## Cd₂SnSiP₄ (I4̄), (100) face
r2SCAN+rVV10 results
surface formation energy: 1.03 J m-2

## ordered Zr₀.₂Ti₀.₈C (I4/m), (001) face
r2SCAN meta-GGA results
remark: on (001), next to C
r2SCAN dissociative adsorption energy of H₂ (adjacent fragments): -1.11 eV

## AgTa₃O₈ (Ibam)
r2SCAN meta-GGA results
electronic dielectric permittivity εel (r2SCAN meta-GGA): 5.76

## Sc3Zr (Pm-3m)
r2SCAN meta-GGA results
remark: the magnetic order is undecided
largest atomic magnetic moment: 0.29 μB
μ_0M_s: 0.00 T
modulus of the electron spin polarization P(EF): 0.00 %
lowest energy among non-FM spin configurations, referenced to FM: -1 meV per magnetic atom

## ScHfAlSi2 (Imm2)
r2SCAN meta-GGA results
total magnetic moment per atom: 0.00 Bohr magnetons per atom

## Sb4SeS2 (R-3m)
r2SCAN+D4 results
density: 5.49 g/cm³
formation energy with respect to competing phases: 72 meV per atom
N(EF): 0.03 per eV per atom

## Nd₃MoO₇ (P2₁2₁2₁)
HSE06 hybrid DFT results
remark: 4f moments left out
largest atomic magnetic moment: 0.45 μB
μ_0M_s: 0.00 T
lowest energy among non-FM spin configurations, referenced to FM: -16 meV per magnetic atom

## Bi₂Ga₄O₉ (Pbam)
HSE06 hybrid DFT results
calculated min. direct gap: 4.39 eV
calculated band gap in the presence of spin-orbit coupling: 4.17 eV
density: 7.10 g/cm³
formation energy with respect to competing phases: -22 meV per atom
expt.: band gap = 2.75 eV (powder)

## ZrAuZn (P63/mmc), (0001) surface
r2SCAN meta-GGA results
remark: on (0001), O next to Zr, H to Au and Zr
DFT-r2SCAN reaction barrier for H₂O dissociation from the adsorbed molecular precursor: 0.48 eV
r2SCAN TS energy for H₂O dissociation relative to the gas-phase molecule and clean surface: -0.557 eV
r2SCAN dissociative adsorption energy of H₂O (adjacent fragments): -1.47 eV

## Nb₃Se₂ (I4/mmm), scheme: MBD-FI, parts: layers
HSE06+TS (on r2SCAN+D4's structures) results
exfoliation energy from HSE06 with the Tkatchenko–Scheffler correction: 67.5 meV/Å^2

## La₃Cu₂Si₃ (Cmcm)
r2SCAN meta-GGA results
compression modulus: 74 GPa

## Ra₂SrOsO₆ (Fm3̄m)
r2SCAN meta-GGA results
formation energy per atom: -2.40 eV per atom

## CuInSnSe₄ (I4̄)
r2SCAN meta-GGA results
formation energy per atom: -0.50 eV per atom

## Th₃RuTe₂ (C2/m), (001) face
r2SCAN+rVV10 results
surface formation energy: 1.00 J m-2

## L12 Sc₃In
r2SCAN meta-GGA results
largest atomic magnetic moment: 0.48 μB
μ_0M_s: 0.24 T
modulus of the electron spin polarization P(EF): 72 %
lowest energy among non-FM spin configurations, referenced to FM: 11 meV per magnetic atom
expt.: Sc3In (P63/mmc): ordered moment = 0.045 μB (for Sc, zero-field magnetization extrapolated to T = 0); Sc3In (hexagonal, P63/mmc): saturation moment per atom = 0.045 μB

## MgCdTe2 (P-4m2), interstitial Pd
r2SCAN+rVV10 results
binding energy (BE) of one additional Pd atom: -0.72 eV
relaxation volume Ω_rel of an interstitial palladium atom: 6.2 Å³
difference in total cell magnetic moment (with minus without one interstitial Pd atom): 0.00 μB